crystal & symmetry & system & theory & remark & result & lab value \\
\hline
BaAg$_{2}$GeSe$_{4}$ & I222, orthorhombic & - & DFT (PBEsol) & - & a 6.980 Å; length of lattice vector b 7.224 Å; c lattice constant 8.205 Å; density 5.953 g/cm3; mean nearest-neighbour distance 2.541 Å; mean bond length at the Ag site for 5-fold coordination 2.773 Å & a = 7.058, b = 7.263, c = 8.253 Å (diffraction, on the paper's own axes), density 5.821 g/cm³ (orthorhombic, X-ray density) \\
ZrN & P6$_{3}$/mmc, hexagonal & (10-10) surface, film 11.0 angstroms in thickness & WC & - & density of states N(E) averaged over approximately E$_{F}$ ± 0.2 eV 0.376 states/eV per atom & - \\
ordered AlAs$_{0.875}$Sb$_{0.125}$ & Pm, monoclinic & neutral aluminum antisite on the arsenic site (site 6 of 7), cell size N$_{atoms}$ = 32 & TPSS & doubtful: the moment doesn't fit the electron count, so bands are partly filled on this k-mesh & total magnetic moment per cell 0.667 μ_B; largest local magnetic moment (spin contribution) 0.052 μ_B & - \\
omeiite (OsAs$_{2}$) & - & - & r2SCAN meta-GGA & - & computed largest energy gap near the Fermi level 0.802 eV; computed energy separation between the highest filled and lowest empty states 0.802 eV & band gap 0.9 eV (powder, 300 K, optical reflectance) \\
PtNiCuAl3 & R3m & Sn substituting for Al (next to 3 Al, 3 Cu, 3 Ni and 1 Pt), 1 in 12 & rev-vdW-DF2 & doubtful: it includes the strain energy of another functional's geometry & energy of substitution 0.71 eV & - \\
MgZn$_{2}$O$_{3}$ & P3m1, trigonal & indium dopant on a magnesium site (site 1 of 2), 1 out of 6 & r2SCAN meta-GGA & doubtful: it includes the strain energy of another functional's geometry & energy of substitution 3.78 eV & - \\
ordered Sn$_{0.5}$Ge$_{0.5}$O$_{2}$ & Cmmm, orthorhombic & (010) surface, film 6.6 angstroms in thickness & PW91 & - & computed band gap E$_{g}$ 1.33 eV & - \\
ScTaN$_{2}$O & Cmmm, orthorhombic & - & r2SCAN meta-GGA & - & density 5.472 g/cm3; mean nearest-neighbour distance 1.951 Å; a 5.511 Å; length of lattice vector b 10.55 Å; c lattice constant 5.637 Å; mean bond length at the Ta site for 5-fold coordination 2.011 Å & - \\
ordered In$_{0.4}$Ga$_{0.6}$P$_{0.2}$As$_{0.8}$ & Cm, monoclinic & neutral arsenic antisite on the indium site (next to 1 As and 3 P), cell size N$_{atoms}$ = 30 & HSE06 hybrid DFT & - & largest local magnetic moment (spin contribution) 0.001 μ_B & - \\
Ru & Fm-3m & - & DFT (PBE) & - & density of states N(E) averaged over approximately E$_{F}$ ± 0.4 eV 1.128 states/eV per atom; modulus of rigidity (Hill average) 179.0 GPa; VRH-averaged elastic modulus E 450.6 GPa; elastic stiffness c11 471.4 GPa; elastic stiffness c12 231.0 GPa; elastic stiffness c44 233.7 GPa & Ru (P63/mmc): shear modulus 172.6 GPa; Ru (hcp, P63/mmc): Young's modulus 432 GPa \\
scotlandite (PbSO$_{3}$) & - & (010) surface, film 5.4 angstroms in thickness & LAK & - & ionization energy 6.45 eV & - \\
ZrTi3Co4Sb4 & P-43m & - & r2SCAN meta-GGA & - & ΔH$_{f}$ -0.68 eV/atom & - \\